- Mn2Fe7Si3 [P-3m1]: r2SCAN density 7.32 g/cm³, energy above competing phases 82 meV/atom, cohesive energy 4.60 eV/atom, states at Fermi level 0.71 per eV per atom
- cubic cadmium(II) telluride(110) surface: HSE06, as a correction to r2SCAN+rVV10 ionisation energy by HSE06 5.74 eV, electron affinity by HSE06 4.16 eV; vs observed: ionisation energy 5.8 eV ((110) face); CdTe (zinc blende, F-43m): electron affinity 4.28 eV (300 K)
- copper zinc cobalt sulfide (CuZn₂CoS₄) [#121], (112) slab: r2SCAN surface energy 0.7 J/m2
- cesium silver yttrium chloride (Cs₂AgYCl₆) [#225]: r2SCAN+rVV10 formation energy -2.2 eV/atom
- Ag₂BeSiO₄ [#122]: HSE06 theoretical least direct gap 3.12 eV, theoretical band gap with spin-orbit coupling 3.11 eV
- tungsten technetium silicide (W₇Tc₂Si) [#123]: r2SCAN shear modulus 143 GPa, Young's modulus 371 GPa
- iron aluminum nitride (FeAlN₂) [#122]: r2SCAN volume 11 Å³/atom
- intermetallic Sc₃PdCu(111) surface [#129]: r2SCAN work function 3.3 eV